Q: What does PBE give for ZrCoGa in Pnma?
A: The bulk modulus is 143 GPa.

Q: What does r2SCAN give for ThMo2Si2C in P4/mmm, no. 123?
A: The volumetric mass density is 8.51 g/cm^3, the energy relative to competing phases is -49 meV per atom, the cohesion energy is 6.24 eV atom⁻¹ and the DOS at the Fermi level is 0.41 per eV per atom.

Task: estimate the HSEsol result for Cs2TiS3 in Cmcm, no. 63.
Answer: formation enthalpy -1.56 eV atom⁻¹

Q: What does r²SCAN+U give for LiCoMnF6 in P4_2nm, no. 102?
A: The V/N is 11.2 Å3/atom.

Task: estimate the r2SCAN result for Sr3(SO4)2(TeO3) in P1, no. 1.
Answer: volumetric mass density 3.32 g/cm^3, energy relative to competing phases 59 meV per atom and cohesion energy 4.91 eV atom⁻¹

Task: estimate the r²SCAN+rVV10 result for K2PdBr4 in I4/mmm, no. 139.
Answer: V/N 30.6 Å3/atom
In the lab, K2PdBr4 (P4/mmm) shows a volume of 33.79 Å³/atom (diffraction).

Task: estimate the r2SCAN result for Cs2RbHgF6 in Fm-3m, no. 225.
Answer: formation enthalpy -2.33 eV atom⁻¹

Task: estimate the r2SCAN result for MgMnCu2P2 in Pmn2_1, no. 31.
Answer: V/N 14.2 Å3/atom

Task: estimate the HSEsol result for Rb3BP2 in C2/c.
Answer: V/N 31.4 Å3/atom
In experiments on it, the volume is 32.33 Å³/atom (diffraction).

Q: What does r²SCAN+rVV10 give for BiScSe3 in P2_1/m, no. 11 (no spin)?
A: The shear modulus is 20.6 GPa and the modulus of elasticity in tension is 51.5 GPa.

Task: estimate the r²SCAN+rVV10 result for TiPO3F3 in P-1, no. 2.
Answer: V/N 12.7 Å3/atom

Task: estimate the r2SCAN result for CuZn2BS4 in I-42m, no. 121.
Answer: computed band gap 2.53 eV